First-principles data

1. AlHf3N [Cmcm]: the Boltzmann equation for a metal (on r2SCAN's electron-phonon coupling, with PBEsol's spin-orbit correction) electronic mean free path ℓ at T = 300 K from r²SCAN, with any spin–orbit coupling correction included 5.1 nm, ρph(300 K) 31.60 μΩ·cm, r2SCAN resistivity of a square wire of width 8 nm at 300 K, including any spin-orbit correction 20.0 μΩ·cm, electron Drude lifetime τD at T = 300 K from r2SCAN, with spin–orbit correction if any 10.6 fs, resistivity anisotropy ρ_max/ρ_min (r2SCAN, with any spin-orbit correction) 8.94, minimum over directions of the phonon-limited resistivity ρ at 300 K (r2SCAN, with SOC correction if any) 15.20 μΩ·cm
2. InNaK2P2 [Ibam]: r2SCAN+rVV10 magnetization M 0.0 μB per atom
3. Pd6PH2 [P2221]: r²SCAN compression modulus 169 GPa
4. Si4BC4P [R3m], start: HSE06: G₀W₀@HSE06 min. Eg^dir (G0W0+SOC, HSE06 start) 3.71 eV, minimum direct gap minus fundamental gap (G0W0 on HSE06, with spin-orbit coupling) 1.59 eV
5. Ta7Ti5C8 [R3m], (10-17) surface: r²SCAN surface formation energy 3.0 J/m^2
6. CsI2Cl [P63/mmc]: HSE06+D3 cell volume per atom 37 Å³/atom
7. Bi8SnGa4Zn6Rb4Sb4 [I-42m]: HSE theoretical Eg 0.8 eV
8. Mo5Nb6Hf [P3m1]: anisotropic Eliashberg theory in PBEsol superconducting transition temperature from anisotropic Eliashberg theory 1.4 K
9. TeSe2 [P-1]: r2SCAN+rVV10 cell volume per atom 28 Å³/atom
10. OsRu2Re3B9 [P3m1]: r²SCAN modulus of rigidity (G) 246 GPa, Young's modulus 596 GPa
11. Cs2Na2Hf4Ge3O16 [Cmm2]: r2SCANh formation enthalpy -2.7 eV atom⁻¹
12. ordered Na0.5Li0.5BeAs [P4/nmm]: r²SCAN modulus of rigidity (G) 36 GPa, Young's modulus 88 GPa
13. In5Ta5O4CN2F20 [P4/nmm]: HSE formation enthalpy -2.6 eV atom⁻¹
14. BeLa2O4 [Pnma]: r²SCAN cell volume per atom 15 Å³/atom
15. PtSe2 [R-3m]: HSE06+D3 cell volume per atom 21 Å³/atom; vs observed: PtSe2 (P-3m1): volume = 20.18 Å³/atom (diffraction)
16. LaMn2NTe2 [Pmmn]: r²SCAN theoretical density 5.71 g/cm³, energy above the lowest-energy combination of other phases 18 meV/atom, cohesive energy 4.39 eV atom⁻¹